Simulation summary

monazite-type BiAsO4; r²SCAN; cell volume per atom 13.5 A^3/atom [experimental value: volume 13.35 Å³/atom (diffraction)]